First-principles data

CaPdTe in P-6m2, #187 was studied in PET-MAD-S 1.6 (machine-learned potential), where its volume equals 24.6 Å³ per atom.

Within GGA-PBEsol, La2PtSn3 in Imm2 is found to have a volume of 27.3 Å³ per atom.

AlBN2 in Pm, #6 (at p = 2.5 GPa) was studied in rev-vdW-DF2, where its volume equals 9.3 Å³ per atom.

Ba3SrI4Br4 in Pm, #6 was studied in PET-OMat-S (machine-learned potential), where its volume equals 37.8 Å³ per atom.

YPd2P2 in P4/mmm was studied in LDA, where its volume equals 15.8 Å³ per atom.

CuNiP in F-43m, #216 was studied in LAK, where its volume equals 13.1 Å³ per atom.

Within GGA-PBEsol, ZnRh3 in I4/mmm, #139 is found to have a volume of 13.4 Å³ per atom.

Ca7LaZn2 in Amm2, #38 was studied in GGA-PBEsol, where its volume equals 33.1 Å³ per atom.

GaPO4 in F-43m was studied in PET-OMAD-S (machine-learned potential), where its volume equals 18.9 Å³ per atom. Experimentally, GaPO4 (P3121) has a volume of 12.74 Å³/atom (293 K, diffraction).

Sr2MgTeO6 in C2/m, #12 was studied in HSE06, where its volume equals 12.4 Å³ per atom.

Within EAM (force field), Au5Cu in P-62m is found to have a volume of 16.2 Å³ per atom.

Within GGA-PBEsol, MgZnSe2 in P-4m2, #115 (at p = 4 GPa) is found to have a volume of 22.8 Å³ per atom.

TiIrCu in Cmcm (at 5 GPa) was studied in HSEsol, where its volume equals 13.3 Å³ per atom.

Within r²SCAN, Rh2Cd3In in Fmmm, #69 is found to have a volume of 20.8 Å³ per atom.

Within r²SCAN, SrAuBi in Cmc21, #36 is found to have a volume of 29.9 Å³ per atom. In experiments on SrAuBi (P63/mmc), the volume is 28.80 Å³/atom (diffraction).

ScInAlGaN4 in Cm, #8 was studied in vdW-DF2, where its volume equals 11.5 Å³ per atom.